Simulation summary

With DFT-PBEsol, we obtain for monoclinic PtIrNi2Si4 (space group #6) a heat of formation of -0.67 eV/atom.
Calculations on cubic K2SnBr6 (space group Fm-3m) with DFT-PBEsol yield a volume of 32.4 Å³/atom.
Calculations on orthorhombic NiCuZn2 (space group #47) (ε_biax = +2.4% in the (010) plane, all other strains zero) with DFT-PBE yield a min. optical phonon freq. at Γ (imag. as negative) of 119.6 cm⁻¹.
Calculations on a sheet of BiSb5Te9 (+0.5% uniaxial strain along a shortest lattice vector) with HSE06@PBE yield a calculated lowest direct band-gap energy E_dir of 1.275 eV.
Calculations on rhombohedral ordered Sn0.75Ge0.25O2 (space group #148) with DFT-PBEsol yield a min. optical phonon freq. at Γ (imag. as negative) of 72.94 cm⁻¹.
With revPBE, we obtain for delta-WN (space group P-6m2) (-0.5% biaxial strain in the (11-20) plane) a volume of 10.4 Å³/atom. Experiment gives unstrained WN (P-6m2) a volume of 10.23 Å³/atom (diffraction).
With mBJ, we obtain for cubic Cs3Bi (space group #225) (at the lattice parameters of Cs3Sb) a conduction-band effective mass of 0.21 m_0.
Calculations on cubic Ba2FeWO6 (space group #225) (+1% (001) biaxial strain) with DFT-PBE yield a net spin moment of 0.40 Bohr magnetons per atom.
With DFT-PBEsol, we obtain for rhombohedral ordered GaP0.25As0.75 (space group #160) a directional harmonic mean hole mass ⟨1/m_h*⟩⁻¹ of 0.106 m_0.
Calculations on MgMnS2 (space group P-4m2) with PET-OMat-S (machine-learned potential) yield a bulk modulus K of 58 GPa.
Calculations on trigonal YAl5N6 (space group #156) (+4.5% (11-20) biaxial strain) with DFT (LDA) (remark: doubtful) yield a directional harmonic mean hole mass ⟨1/m_h*⟩⁻¹ of 0.832 m_0.
Calculations on NbP (space group I41md) (+1.5% biaxial strain in the (100) plane, other dimensions held) with PET-MAD-S 1.6 (machine-learned potential) yield an elastic strain energy of 8.261 meV/atom and an avg. in-plane stress (+ = tension) of 5.405 GPa.
Calculations on orthorhombic Bi2Se3 (space group #62) with DFT (LDA) yield a calculated lowest direct band-gap energy E_dir of 0.736 eV. Measurements on Bi2Se3 (tetradymite type, R-3m) find a band gap of 0.28 eV.
Calculations on wurtzite AlP (space group #186) with PET-OMat-S (machine-learned potential) yield a stiffness matrix element C44 of 39.18 GPa, a Poisson's ratio from the Hill-averaged bulk and shear moduli of 0.265, a H_V (empirical estimate) of 6.997 GPa, an aggregate compressional wave velocity V_P of 7.930 km s⁻¹, a S-wave velocity of the polycrystalline material of 4.485 km s⁻¹ and a θ_D from the mean sound velocity of 539.2 K. In the lab, AlP (F-43m) shows a microindentation hardness of 5.5 GPa and a Debye temperature of 687 K (300 K).
With PET-MAD-S 1.6 (machine-learned potential), we obtain for tetragonal B2S2Te (space group #109) a volume of 17.0 Å³/atom.
With HSE06@PBE, we obtain for a free-standing 2D crystal of Hf2ZrS2Se4 (uniaxial strain of +2.25% in the sheet plane, transverse to the shortest primitive vector) a calculated band gap of 1.70 eV.